trigonal YGa2ScN4 (space group P3m1) was studied in revTPSS, where its calculated band gap equals 1.85 eV.

monoclinic CsGaSe3 (space group P21/c) was studied in PBE0@PBE, where its calculated band gap equals 3.39 eV. In experiments on it, the band gap is 2.17 eV (monoclinic, one-dimensional chains with diselenide units, powder, UV/vis diffuse reflectance).

trigonal ordered Mg0.25Zn0.75O (11-20) (space group P3m1) (6.5 Å film) was studied in MACE-MPA-0+D3(BJ) (machine-learned potential), where its surface energy equals 1.35 J/m2.

A neutral In vacancy (site 2 of 4) in In4GaAs5 (space group Cm) (30-atom cell, from the pure elements) was studied in DFT-PBEsol, where its defect formation energy equals 3.06 eV.

Within DFT (LDA), a free-standing 2D crystal of 3R-moly disulfide (space group R3m) (1 layer) is found to have an energy of formation of -1.07 eV/atom.

A thin film exposing the (110) face of zinc monoselenide (about 12 Å thick) was studied in DFT-PBE, where its lattice constant a equals 4.050 Å, its lattice constant b equals 5.727 Å, its mean distance to the nearest neighbour equals 2.441 Å and its height between the outermost atoms equals 10.48 Å.

Within DFT-PBE, the (11-20) surface of ZrTiGe2 (space group P-6m2) (7.9 Å film) is found to have a surface energy of 1.76 J/m2.

A (10-10) film of CdTe (about 12 Å thick, with S for the outermost Te) was studied in DFT-PBEsol, where its ionization energy equals 5.67 eV.

Within optB88-vdW, tetragonal SnPbGe2Se4 (space group P4/mmm) is found to have a shear modulus (Hill average) of 31.82 GPa, a Young's modulus (Hill average) of 79.16 GPa, a highest zone-centre vibration of the computed cell of 131.3 cm⁻¹, a Poisson's ratio (Hill average) of 0.244, a longitudinal speed of sound in a polycrystal of 3.934 km/s and a transverse speed of sound in a polycrystal of 2.290 km/s.

Zr2S3O (space group Pmc21) was studied in DFT-PBEsol (remark: doubtful: the cell and its end members may not have kept one structure), where its energy of mixing from ZrO2 and ZrS2 in the Pnma structure equals 31.27 meV/atom.

rhombohedral CaGa2As2 (11-20) (space group R-3m) (6.1 Å film) was studied in DFT-HSE06 (remark: doubtful: the step to a band edge, which was taken from another method's bands, may not hold here), where its calculated band gap equals 0.00 eV.

Within DFT-r2SCAN, a neutral Si self-interstitial (Si_i) in tetragonal Co3NiSi8 (space group I4/mmm) (24-atom cell, from the pure elements) (remark: doubtful: it includes the strain energy of another functional's geometry) is found to have a defect formation energy of 3.59 eV.

A (100)-oriented surface of lautite (CuAsS) (11.4 Å film) was studied in DFT-r2SCAN (remark: doubtful: it includes the strain energy of another functional's geometry), where its surface energy equals 0.44 J/m2.

Within DFT-PBE, the (110) surface of NbN (space group I41md) (9.3 Å film) is found to have a calculated band gap of 0.33 eV. In experiments on bulk NbN (δ, cubic, Fm-3m), the band gap is 0 eV (a metal, no gap).

cubic HfPtSi (110) (space group F-43m) (8.6 Å film) was studied in DFT-PBE (remark: doubtful: the gap is so narrow that the bands may be crossed or inverted), where its calculated smallest direct gap equals 0.247 eV.

Within DFT-PBE, rhombohedral CaTlScN2 (11-20) (space group R3m) (3.4 Å film) is found to have an electron affinity of 2.05 eV.

Pb replacing Na (Pb_Na) in eitelite Na2MgC2O6 (1 in 8) was studied in r2SCAN+D3(BJ), where its net spin moment of the cell equals 1 μB and its largest spin moment on one atom equals 0.202 μB.

calcium dicarbide-I (110) (10.8 Å film) was studied in HSE06@PBE, where its calculated smallest direct gap equals 3.113 eV.

Within RPBE+SOC, a sheet of alpha-SnSe (space group Pnma) (1 layer) is found to have a calculated band gap of 0.98 eV. When SnSe (alpha phase, Pnma) is measured, the band gap is 1.4 eV (few layers, film, 6 layers, 4.2 K, scanning tunneling spectroscopy).

A free-standing 2D crystal of monoclinic LuNbSe6 (space group Pm) (2 layers) was studied in PBE+D3(BJ) (remark: doubtful), where its density of states within about 0.2 eV of the Fermi level equals 0.239 states/eV per atom.

Within PET-OMat-S+D3(BJ) (machine-learned potential), rhombohedral BiSbSeTe2 (space group R3m) is found to have an elastic constant C44 of 31.35 GPa.

orthorhombic Ru2NbVO8 (space group Immm) was studied in DFT (LDA) (remark: doubtful: it includes the strain energy of another functional's geometry), where its energy of formation equals -2.11 eV/atom.

Sb replacing Ta (Sb_Ta) in hexagonal TaVS4 (space group P-6m2) (1 in 4) was studied in DFT (LDA) (remark: doubtful: it includes the strain energy of another functional's geometry), where its substitution energy equals 5.14 eV.

The (111) surface of YB6 (space group Pm-3m) (7.1 Å film) was studied in DFT-r2SCAN, where its work function equals 4.71 eV. Experiment gives YB6 (Pm-3m) a work function of 2.22 eV (Richardson work function, thermionic emission).